Calculated properties

LaBiSc₂O₆ (P3̄m1), with the lattice vectors of LaYSc₂O₆
functional: PBE
calculated bandgap energy: 1.42 eV

Pt2HgTe3 (P-3m1)
functional: HSEsol
calculated bandgap energy: 0.00 eV

infinite-layer CaCoO₂ (P4/mmm)
functional: LDA
calculated bandgap energy: 0.00 eV

Ga2AlN3 (P3m1), +2.4% uniaxial strain along [0001], other dimensions held
functional: PBE0@PBE
calculated bandgap energy: 4.02 eV
experimental value: Ga2AlN3 (alloy, P63mc): band gap = 4.09 eV (film, photoluminescence peak)

HgZn7Te8 (Pm), -1.5% biaxial strain in the (010) plane
functional: PBE0@PBE
calculated bandgap energy: 2.44 eV

1T-HfSe₂, uniaxially strained by -1% along [112̄0]
functional: LDA
calculated bandgap energy: 0.00 eV
experimental value: unstrained HfSe2 (CdI2 type, P-3m1): band gap = 1.13 eV (indirect, optical absorption)

RbOH (P21/m), +1.6% biaxial strain in the (001) plane, other dimensions held
functional: PBE
calculated bandgap energy: 2.95 eV

MgCdTe₂ (P4̄m2), uniaxially strained by -2.4% along [001]
functional: PBE0@PBE
calculated bandgap energy: 2.90 eV